First-principles data

With DFT (r2SCAN), we obtain for the (11-1) facet of calcium bismuth tantalum oxide (CaBiTaO5) (P21/c) a surface energy of 0.8 J/m².
Calculations on tin sulfide (SnS) (Pnma) (temperature: 300) with Boltzmann equation in PET-OMAD, on a structure that the potential relaxed and DFT didn't yield a mean lattice thermal conductivity at 300 K by the Boltzmann equation in a learned potential of 1.75 W/(m K), a lattice thermal conductivity in its best direction at 300 K by the Boltzmann equation in a learned potential of 2.35 W/(m K), a lattice thermal conductivity in its worst direction at 300 K by the Boltzmann equation in a learned potential of 1.068 W/(m K), a ratio of the best direction's lattice thermal conductivity to the worst's at 300 K by the Boltzmann equation in a learned potential of 2.20, a mean lattice thermal conductivity with one isotope of each element at 300 K by the Boltzmann equation in a learned potential of 1.77 W/(m K) and a mean width of the phonons, as a share of their frequency, at 300 K by the Boltzmann equation in a learned potential of 4.22 %. Experimentally, it has a thermal conductivity of 1.23 W/(m K) (polycrystal, 295 K, less the electrons' part, laser flash).